Calculated properties

compound; symmetry; case; theory; result; measured
trigonal InAl4BAs6; P3m1; point defect Ge_As (site 4 of 6), 1/24 substitution; PET-OMat-S (machine-learned potential); substitution energy 1.2 eV; -
SrYAuSe3; -; slab model of the (010) surface, approximately 8 Å thick, indexed in the ordered unit cell, with S on the outermost Se sites; HISS+SOC; calculated band gap 3.1 eV; -
anatase TiO2; I4_1/amd; -; HSE06 hybrid DFT; volume 11 Å³ per atom; volume 11.37 Å³/atom (298 K, diffraction)
L12 UAl3; -; neutral point defect H_i, supercell size: 32 atoms; MS-PBEl; "density of states within about 0.4 eV of the Fermi level 1.192 states/eV per atom; net spin moment of the cell 0.000 μB; largest spin moment on one atom 2.169 μB"; -
MoSn5; I4/mcm; (100) surface, 10.7 Å film; r2SCAN meta-GGA; work function 4.5 eV; -
fluorite-type PtAl2; Fm-3m; Bi substituting for Pt, 1 in 16; r2SCAN meta-GGA; substitution energy 3.3 eV; -
rhombohedral VSe2H; R3m; nanosheet, 1 ML; HSE06+D3(BJ); calculated band gap 2.3 eV; -
trigonal LaZrNi2Ge2; P-3m1; neutral point defect Ni_La, supercell size: 24 atoms; GGA-PBEsol; density of states within about 0.4 eV of the Fermi level 0.585 states/eV per atom; -